revPBE run on CoBaS2 [#129] finished: electronic density of states near the Fermi level (within about 0.2 eV) = 0.678 states/eV per atom, spin polarization ratio near the Fermi energy = -9.73 %, maximum atom-resolved spin moment = 0.175 μB [expt.: ordered moment = 3 μB (for Co, roughly, by neutron diffraction, on a powder)]
PET-OMat-S (machine-learned potential) run on Sn3GeSi [#160] finished: C44 = 24.30 GPa